{"compound": "PbBiAl2O5F", "space_group": "P4/m", "method": "a learned potential, on slabs that it relaxed and DFT didn't", "area-weighted surface energy of the Wulff shape (MLIP-relaxed slabs, no DFT relaxation) [J/m²]": 0.53, "surface area share of the dominant form in the equilibrium morphology (slabs relaxed by ML potential, not DFT) [%]": 79, "equilibrium crystal shape (ECS) flatness (slabs relaxed by ML potential, not DFT)": 1, "equilibrium crystal shape (ECS) elongation from MLFF-relaxed slabs without DFT relaxation": 2.26, "Wulff particle sphericity Ψ (surface slabs relaxed by a machine-learning force field, not DFT)": 0.79}
{"compound": "InSi24As8", "space_group": "P-3m1, No. 164", "method": "r2SCAN", "heat of formation [eV atom⁻¹]": -0.01}
{"compound": "CsLu2CuTeSe3", "space_group": "P3m1, No. 156", "method": "HSE06", "theoretical E_g^dir [eV]": 2.18, "theoretical energy gap including spin-orbit interaction [eV]": 1.44}
{"compound": "Cs2TiCl4", "space_group": "Pnma", "method": "r2SCAN+U", "remark": "the magnetic order is undecided", "maximum local magnetic moment [μ_B]": 1.51, "net magnetization [T]": 0.09, "ferromagnetic stabilization energy relative to the lowest competing magnetic order [meV per magnetic atom]": 0.0}
{"compound": "(01-1)-oriented TlAgMg3Te5 surface", "space_group": "P1, No. 1", "method": "r2SCAN+rVV10", "surface energy per unit area [J/m²]": 0.47}
{"compound": "Sm6WMo5O18", "space_group": "P21, No. 4", "method": "r2SCAN+U", "heat of formation [eV atom⁻¹]": -2.91}
{"compound": "LaGdO3", "space_group": "Pnma, No. 62", "method": "an estimate of Ce³⁺'s light (PBEsol ΔSCF and a learned potential's force constants)", "estimated Stokes shift of the Ce³⁺ emission [eV]": 0.35, "estimated bandwidth of each component of the Ce³⁺ emission doublet at room temperature [meV]": 235}
{"compound": "Y16MnGa15O48", "space_group": "Pm, No. 6", "method": "r2SCANh", "remark": "the magnetic order is undecided", "total magnetic moment per atom [μ_B/atom]": 0.05}
{"compound": "Ta6Ru6AsTe23", "space_group": "Cm, No. 8", "method": "r2SCAN", "crystallographic density D_x [g/cc]": 7.96, "decomposition energy (negative if stable) [meV/atom]": 18, "density of states at the Fermi energy [per eV per atom]": 0.14}
{"compound": "Ta2Nb3C4", "space_group": "C2/m", "system": "(31-2) surface", "method": "the study of adsorption in HSE06+D4 (starting from r2SCAN's structures)", "adsorption energy of oxygen from HSE06 with the D4 dispersion correction [eV]": -1.33}
{"compound": "CoNiAlSi2", "space_group": "P3m1", "method": "r2SCAN", "heat of formation [eV atom⁻¹]": -0.47}
{"compound": "Sc3Al5O12", "space_group": "Ia-3d", "method": "the study of doping limits (r2SCAN, against HSE06's band edges)", "upper limit of the Fermi level under n-type doping, measured down from the CBM [eV]": -0.12, "p-type doping limit relative to the valence band maximum [eV]": 1.24}
{"compound": "(101)-oriented Cs4AsCl3 surface", "space_group": "P21, No. 4", "method": "r2SCAN+rVV10", "surface energy per unit area [J/m²]": 0.20}
{"compound": "Ag2Zr(SeO3)2F2", "space_group": "Cmce, No. 64", "experiment": "volume 13.97 Å³/atom (293 K, diffraction)", "method": "HSE06", "average volume per atom [A^3/atom]": 14.6}
{"compound": "(110)-oriented Al2SbAs surface", "space_group": "Pmn21, No. 31", "method": "r2SCAN+rVV10", "surface energy per unit area [J/m²]": 0.73}
{"compound": "(10-11)-oriented CsMgI3 surface", "space_group": "P63/mmc, No. 194", "method": "r2SCAN+rVV10", "surface energy per unit area [J/m²]": 0.23}
{"compound": "HfNTe", "space_group": "R-3m", "method": "r2SCAN", "average volume per atom [A^3/atom]": 20.9}
{"compound": "BeSiN2", "space_group": "Pmc21, No. 26", "method": "HSE06", "theoretical E_g^dir [eV]": 5.77}
{"compound": "(0001)-oriented CoZn3 surface", "space_group": "P63/mmc, No. 194", "system": "slab: large", "method": "RPBE", "RPBE adsorption energy of H [eV]": -0.14, "CH3 adsorption energy (RPBE) [eV]": 1.13, "RPBE adsorption energy difference ΔE_H − ΔE_CH3 [eV]": -1.27}
{"compound": "(01-15)-oriented Al3Mo8N16 surface", "space_group": "R-3m, No. 166", "method": "r2SCAN", "surface energy per unit area [J/m²]": 1.99}
{"compound": "Na4Cu6Mg2As4SeS12", "space_group": "I-42m", "method": "r2SCAN", "average volume per atom [A^3/atom]": 22.6}
{"compound": "(001)-oriented Ac3SiS2 surface", "space_group": "Pmma, No. 51", "method": "r2SCAN", "work function Φ [eV]": 1.81}
{"compound": "Li2Ga2Ge2Si10Se2S", "space_group": "P-3m1, No. 164", "method": "a learned potential, on slabs that it relaxed and DFT didn't", "area-weighted surface energy of the Wulff shape (MLIP-relaxed slabs, no DFT relaxation) [J/m²]": 0.36, "surface area share of the dominant form in the equilibrium morphology (slabs relaxed by ML potential, not DFT) [%]": 82, "equilibrium crystal shape (ECS) flatness (slabs relaxed by ML potential, not DFT)": 7.91, "equilibrium crystal shape (ECS) elongation from MLFF-relaxed slabs without DFT relaxation": 1, "Wulff particle sphericity Ψ (surface slabs relaxed by a machine-learning force field, not DFT)": 0.49}
{"compound": "CuRu2S2Cl", "space_group": "I4/mmm", "method": "r2SCAN", "theoretical band gap E_g [eV]": 0.00}